{"compound": "Ir5PtW6", "space_group": "Pmm2", "system": "at p = 5 GPa", "method": "PW91", "near-Fermi-level density of states (DOS, window half-width ≈ 0.4 eV) [states/eV per atom]": 0.585}
{"compound": "rock-salt CdS", "space_group": "Fm-3m", "observed": "CdS (P63mc): Young's modulus = 45 GPa, Poisson's ratio = 0.38; CdS (hexagonal, P63mc): shear modulus = 15 GPa (polycrystal, 293 K); CdS (hexagonal, class 6mm, P63mc): transverse speed of sound = 1800 m/s (piezoelectrically stiffened shear mode v4D); CdS (wurtzite, P63mc): longitudinal speed of sound = 4.24 km/s, Debye temperature = 215 K (calorimetric, low-temperature limit)", "method": "GGA-PBE", "VRH shear modulus G [GPa]": 33.74, "E_VRH [GPa]": 87.58, "Poisson's ratio (Voigt–Reuss–Hill average)": 0.298, "polycrystalline P-wave velocity [km/s]": 4.513, "speed of sound (shear waves, polycrystal) [km/s]": 2.421, "Debye temperature (elastic) [K]": 292.5}
{"compound": "AgCdHf2", "space_group": "P4mm", "method": "PET-OMAD-S (machine-learned potential)", "volume per atom [Å^3/atom]": 20}
{"compound": "Cd4SSe3", "space_group": "Cm", "method": "GGA-PBEsol", "orientationally averaged effective hole mass (harmonic average) [mₑ]": 0.193}
{"compound": "Ni", "space_group": "Fm-3m", "observed": "shear modulus = 78 GPa (approximate value), Young's modulus = 200 GPa (fcc), C11 = 246.5 GPa (cubic, single crystal, 298 K)", "method": "GGA-PBE", "near-Fermi-level density of states (DOS, window half-width ≈ 0.2 eV) [states/eV per atom]": 1.690, "mean Fermi velocity ⟨vF⟩ [10⁵ m/s]": 2.854, "spin polarization around the Fermi energy [%]": -79.84, "VRH shear modulus G [GPa]": 95.83, "E_VRH [GPa]": 247.9, "c11 [GPa]": 280.2}
{"compound": "γ-Zn3P2O8", "space_group": "P21/c", "method": "GGA-PBEsol", "CBM effective mass [mₑ]": 0.43}
{"compound": "HfSiC2", "space_group": "P63mc", "system": "+0.8% biaxial strain in the (0001) plane", "method": "GGA-PBEsol", "theoretical energy band gap [eV]": 1.0}
{"compound": "CdHgSeTe", "space_group": "P3m1", "method": "PET-OMat-S (machine-learned potential)", "K0 [GPa]": 37}
{"compound": "CGeMgS", "space_group": "Pmm2", "method": "GGA-PBEsol", "E_f [eV/atom]": 0.0}
{"compound": "NiSi2", "space_group": "Fm-3m", "observed": "volume = 13.17 Å³/atom (diffraction)", "method": "rSCAN", "volume per atom [Å^3/atom]": 13}
{"compound": "CoLi6Sn2", "space_group": "P-62m", "method": "GGA-PBEsol", "E_f [eV/atom]": -0.1}
{"compound": "AgGaS2", "space_group": "I-42d", "system": "at the lattice parameters of AgGaSe2", "observed": "unstrained AgGaS2 (chalcopyrite, I-42d): band gap = 2.76 eV", "method": "GLLB-SC", "theoretical energy band gap [eV]": 1.7}
{"compound": "Al5AsSb4", "space_group": "I-4", "method": "r²SCAN", "remark": "doubtful", "CBM effective mass [mₑ]": 0.35}
{"compound": "B2NP", "space_group": "P-4m2", "method": "GFN1-xTB (tight binding)", "CBM effective mass [mₑ]": 0.62}
{"compound": "LiCuFBr", "space_group": "P3m1", "method": "optB88-vdW", "remark": "doubtful: it relaxed to a cell whose proportions differ from the given one's by over 8%; without LO-TO splitting", "maximum zone-center phonon frequency (no LO-TO splitting) [cm^-1]": 527}
{"compound": "S4TaW", "space_group": "P-6m2", "system": "(0001) in-plane biaxial strain of +1%", "method": "rev-vdW-DF2", "theoretical energy band gap [eV]": 0.0}